1. MgHgGe2As4 (I-4), uniaxially strained by -2.4% along [001]: HSE06 calculated E_g (direct) 0.612 eV, ΔE vs. the undeformed cell 2.176 meV atom⁻¹, uniaxial stress (tension positive) -1.127 GPa
2. Ca2Cu2SiGe (P-6m2): HSE06 (remark: doubtful: it relaxed to a cell whose proportions differ from the given one's by over 8%) calculated bandgap 0.00 eV
3. Ni2GaAl (Fm-3m): rSCAN DOS near E_F (about ±0.2 eV) 0.410 states/eV per atom, Fermi-surface average of v_F 7.395 10⁵ m/s
4. InVO4 (Pnc2): PET-MAD-S 1.6 (machine-learned potential) average volume per atom 11.4 A^3/atom [experiment: InVO4 (Cmcm): volume 13.53 Å³/atom (diffraction)]
5. CsCaSbBr6 (P312): LDA calculated E_g (direct) 2.833 eV
6. CuSbSn (P4/nmm): r2SCAN D_calc 7.344 g/cm3, nearest-neighbor distance averaged over all atoms 2.812 angstrom, a 4.590 angstrom, c-axis lattice parameter 6.525 angstrom, average of the 4 shortest interatomic distances from the Sb site 2.803 angstrom
7. Zr4SnC2Sb (P-6m2): HSE06 DOS near E_F (about ±0.2 eV) 0.380 states/eV per atom
8. Zr2MoPd (P4/mmm), keeping the Ta2MoPd lattice: r2SCAN basal-plane ρλ 13.11 10⁻¹⁶ Ω m², ρ × λ parallel to the c axis 13.93 10⁻¹⁶ Ω m²
9. Rb2SeBr4 (I4/mmm), +2% biaxial (110) strain at constant perpendicular cell length: SevenNet-l3i5 (machine-learned potential) ΔE vs. the undeformed cell 1.620 meV atom⁻¹, mean in-plane stress σ_∥ (positive = tensile) 0.299 GPa
10. CdPb5Se6 (C2/m): LDA (remark: doubtful: it includes the strain energy of another functional's geometry) heat of formation -0.55 eV atom⁻¹
11. Si4S7O (P1): r2SCAN min. optical phonon freq. at Γ (imag. as negative) 60.17 cm-1
12. Ni3In (P63/mmc), +4.5% biaxial strain in the (11-20) plane: PBEsol average volume per atom 13.2 A^3/atom
13. Ga2Al2As3Sb (Fmm2): MACE-MPA-0 (machine-learned potential) heat of formation -0.34 eV atom⁻¹
14. SrRh3Ga2 (P6/mmm): PET-OMat-S (machine-learned potential) C44 65.66 GPa, ν_H 0.286, isotropic aggregate V_P 4.873 km s⁻¹, polycrystalline shear wave velocity 2.668 km s⁻¹, Θ_D (elastic) 337.0 K
15. MgCd4O5 (I-4): r²SCAN+D4 calculated bandgap 0.69 eV
16. NdCuSi (P6_3/mmc): HISS average volume per atom 20.2 A^3/atom [experiment: volume 20.01 Å³/atom (diffraction)]
17. Hg3ZnTe4 (I-42m): LDA heat of formation -0.21 eV atom⁻¹
18. In2NSb (Pmc2_1): r²SCAN+SOC DOS near E_F (about ±0.2 eV) 0.176 states/eV per atom
19. MnRuNiAl (F-43m), +0.75% uniaxial strain along [001]: SevenNet-0 (machine-learned potential) min. optical phonon freq. at Γ (imag. as negative) 126.9 cm-1
20. cubic ZnS, uniaxially strained by +2% along [001]: r2SCAN ΔE vs. the undeformed cell 1.486 meV atom⁻¹, uniaxial stress (tension positive) 1.246 GPa
21. Nd2AuZnSi2 (P-6m2): HSE06 average volume per atom 23.1 A^3/atom
22. PdPtAl4 (P4/mmm): PBEsol (remark: doubtful) DOS near E_F (about ±0.4 eV) 0.339 states/eV per atom
23. ZnNi2Ga (P4/mmm): HSE06 (remark: doubtful: it relaxed to a cell whose proportions differ from the given one's by over 8%) average volume per atom 11.9 A^3/atom
24. ZnCdAt4 (P222_1): r2SCAN min. optical phonon freq. at Γ (imag. as negative) 19.19 cm-1